| Compound | Space group | System | Method | Remark | Calculated band gap [eV] | experiment |
|---|---|---|---|---|---|---|
| Sn<sub>5</sub>Sr<sub>3</sub> | Cmcm | - | LAK | - | 0.00 | - |
| GaPtSi | P4/nmm | (100) facet, film thickness 10.2 Å | r2SCAN+rVV10 | - | 0.00 | - |
| In<sub>2</sub>Zn<sub>2</sub>O<sub>5</sub> | R3m | (11-20) facet, film thickness 6.9 Å | HSE06 | - | 2.41 | In2Zn2O5 (phase not stated): band gap 2.9 eV (3.6e+20 carriers per cm³) |
| bismuth cuprate | I4/mmm | - | HISS | - | 0.00 | Bi2CuO4 (P4/ncc): band gap 1.75 eV |
| SnTi<sub>3</sub> | Pm-3m | - | HSE06 | - | 0.00 | - |
| Ag2Cu3F8 | C2/m | - | PBEsol+U | - | 0.00 | - |
| Pt<sub>5</sub>Ta | - | (110)-cut slab, around 14 Å thick, {311} surface in the parent cubic setting, substitutional Pd on the outermost Pt sites | r²SCAN | - | 0.00 | - |
| cubic cesium hexabromohafnate | - | (111) facet, film thickness 18.7 Å | HSE06 | - | 4.56 | - |
| AuRh<sub>2</sub>La<sub>2</sub> | P4/mbm | (100) facet, film thickness 3.7 Å | r²SCAN | - | 0.00 | - |
| NiCo<sub>3</sub>Ca<sub>4</sub>O<sub>4</sub> | Fmmm | - | PBEsol | - | 0.00 | - |
| Ga4AlSb5 | I-4m2 | (100) surface, 6.5 Å film | HISS | - | 0.74 | Al0.2Ga0.8Sb (alloy, F-43m): band gap 0.94 eV (300 K, cast ingot, p-type 8.6e17 to 2.8e18 cm-3, optical) |
| Pb<sub>2</sub>SeTe | R3m | (11-20) facet, film thickness 4.3 Å | HSEsol | - | 1.64 | bulk PbSe0.5Te0.5 (alloy, Fm-3m): band gap 0.3 eV (300 K, optical gap) |
| Sn<sub>2</sub>TiZrZn<sub>2</sub>O<sub>10</sub> | Cm | - | r2SCANh | - | 4.07 | - |
| protactinium(IV) chloride | I4<sub>1</sub>/amd | (001) facet, film thickness 13.1 Å | PBEsol | doubtful | 0.00 | - |
| ThCaBr<sub>6</sub> | Pmma | two-dimensional structure, 2-layer | HSE06+D3(BJ) | doubtful: the cell may not be fully relaxed | 3.31 | - |
| CoTiSi<sub>4</sub> | R-3m | - | HSE06 | - | 0.00 | - |
| PtIr<sub>2</sub> | P-3m1 | - | rev-vdW-DF2 | - | 0.00 | - |
| SrZn2AlSi | C2 | - | vdW-DF2 | - | 0.00 | - |
| Ir6Zn3AlGa2 | Cmmm | - | r²SCAN | - | 0.00 | - |
| Al<sub>2</sub>InZn<sub>2</sub> | - | (100)-cut slab, thickness: approx. 10 Å, indexing: ordered cell, substitution: Mg for outermost In | AM05 | - | 0.00 | - |
| Pd<sub>4</sub>Mg<sub>3</sub>Sb | C2/m | - | r²SCAN | - | 0.00 | - |
| In3P2As | I-4m2 | - | evGW0@r2SCAN | - | 0.91 | - |
| Cs3RbF8 | Immm | - | HISS+SOC | - | 0.00 | - |
| MoNb<sub>2</sub> | I4/mmm | (100) facet, film thickness 8.0 Å | HSE06 | - | 0.00 | - |